PbZrO3 (space group Amm2, #38), -1% isotropic strain within the (001) plane by PET-MAD-S 1.6 (machine-learned potential) -> cell volume per atom 14 Å³/atom; vs observed: unstrained PbZrO3 (Amm2): volume = 14.36 Å³/atom (diffraction)
Si3CGe2 (space group Cm), -1% biaxial strain in the (010) plane by GFN1-xTB (tight binding) -> cell volume per atom 18 Å³/atom
HfSiC2 (space group P63mc, #186), under biaxial strain of -2.25% in the (0001) plane, other dimensions fixed by HSE06@PBE -> theoretical direct band gap 1.478 eV
PbFCl-type LaOCl, +1.5% isotropic strain within the (100) plane by PBE -> me* 0.95 m0
β-MnO2 (space group P42/mnm), at 5 GPa by optB86b-vdW -> theoretical band-gap energy 0.0 eV; vs observed: MnO2 (P42/mnm) at ambient pressure: band gap = 0.26 eV (powder)
NbFe6Pb6 (space group P6/mmm, #191) by SevenNet-0 (machine-learned potential) -> formation energy from the elements 0.4 eV atom⁻¹
VMoSi4 (space group Cmmm, #65) by PBEsol -> lowest ω_opt(Γ) (< 0 if imaginary) 196.7 cm^-1
TaNb (space group Pm-3m) by PBE -> average DOS within approximately ±0.2 eV of the Fermi level 1.503 states/eV per atom, average vF 5.250 10⁵ m/s